When PbSe₂ (I4/mcm) ([100] axis strained uniaxially by +1.5%) is calculated with optB88-vdW, the calculated bandgap energy is 0.00 eV.
We ran PBEsol+D3(BJ) on GaAl₂P₃ (C222₁) and found that its calculated bandgap energy is 1.41 eV.
Experiment gives MoN (P63mc) a band gap of 0 eV (a metal, no gap). When WC-type MoN (P-6m2) is calculated with PBEsol, the calculated bandgap energy is 0.00 eV.
When ScZr₄Cu (P4/mmm) is calculated with HSE06, the calculated bandgap energy is 0.00 eV.
We ran PBEsol on BaPb3Ga4O10 (P1) and found that its calculated bandgap energy is 2.41 eV.
When ordered Sn₀.₄Ge₀.₆S₀.₄Te₀.₆ (Cm) is calculated with HSE06, the calculated bandgap energy is 0.57 eV.
We ran HSE06 on HfTi₂In₃ (P3̄m1) and found that its calculated bandgap energy is 0.00 eV.
We ran HSE06 on Be₂Ge₂P₃Bi (C2) and found that its calculated bandgap energy is 0.78 eV.